Simulation summary

[r2SCAN] ordered Ta0.2Nb0.8C (space group I4/m): magnetic moment = 0.0 μB/atom
[r2SCAN+rVV10] SnO2 (space group Fdd2): magnetic moment = 0.0 μB/atom
[r2SCAN] DyHg6 (space group P4/mmm) (remark: 4f moments left out): magnetic moment = 0.0 μB/atom
[r2SCAN] cubic GaV4Se8: magnetic moment = 0.4 μB/atom [experiment: GaV4Se8 (rhombohedral distorted lacunar spinel, R3m): saturation moment per atom = 0.06538 μB (1.8 K, SQUID magnetometry)]
[r2SCAN+rVV10] hcp Sc (space group P63/mmc): magnetic moment = 0.7 μB/atom
[r2SCAN] CdInPS (space group R3m): magnetic moment = 0.0 μB/atom
[r2SCAN] Th4ZnGa3 (space group Amm2) (remark: the magnetic order is undecided): magnetic moment = 0.0 μB/atom
[r2SCAN] MgBeSi2P4 (space group I-4): magnetic moment = 0.0 μB/atom
[r2SCAN] rhombohedral YOF: magnetic moment = 0.0 μB/atom
[HSE06+D3] AgCuZnSnSe4 (space group I-4): magnetic moment = 0.0 μB/atom
[r2SCAN] Co8N (space group Fm-3m): magnetic moment = 1.5 μB/atom
[r2SCAN+U] LiCr(CO3)2 (space group R-3) (remark: the magnetic order is undecided): magnetic moment = 0.3 μB/atom
[r2SCAN] Ca2Ga3Ge (space group P3m1): magnetic moment = 0.0 μB/atom
[HSE06] AgZnInTe3 (space group Cm): magnetic moment = 0.0 μB/atom
[r2SCAN] Lu4Zr3O12 (space group P-1): magnetic moment = 0.0 μB/atom
[r2SCAN] Sr2CuGaO3S (space group P4/nmm): magnetic moment = 0.0 μB/atom
[HSE06] ordered Cd0.8Zn0.2Te (space group I-4): magnetic moment = 0.0 μB/atom
[r2SCANh] RbCuO2 (space group Cmcm): magnetic moment = 0.0 μB/atom
[r2SCAN] SrCa2Ga4 (space group Immm): magnetic moment = 0.0 μB/atom
[rev-vdW-DF2] ScAlCO (space group R-3m): magnetic moment = 0.0 μB/atom
[HSEsol] ordered Cd0.2Zn0.8Se (space group I-4m2): magnetic moment = 0.0 μB/atom
[PBEsol] Lu2Se (space group P6_3/mmc) (remark: the magnetic order is undecided): magnetic moment = 0.3 μB/atom
[r2SCAN+U] CaMn2O4 (space group Fddd): magnetic moment = 0.0 μB/atom
[r2SCAN] FeZn7 (space group Fm-3m): magnetic moment = 0.3 μB/atom
[r2SCAN] SmCoSi (space group P4/nmm) (remark: 4f moments left out): magnetic moment = 0.0 μB/atom
[r2SCAN] M'-YTaO4: magnetic moment = 0.0 μB/atom
[r2SCAN] Sc2TaC2 (space group P3m1): magnetic moment = 0.0 μB/atom
[r2SCAN] BaCdGa3 (space group I-4m2): magnetic moment = 0.0 μB/atom
[optB86b-vdW] Rb2PdCl3F (space group Amm2): magnetic moment = 0.0 μB/atom
[r2SCAN] ordered Mg0.5Hg0.5Ag (space group I-4m2): magnetic moment = 0.0 μB/atom
[r2SCAN+rVV10] CdInSbS (space group R3m): magnetic moment = 0.0 μB/atom
[r2SCAN] Co5Al8 (space group I-43m): magnetic moment = 0.0 μB/atom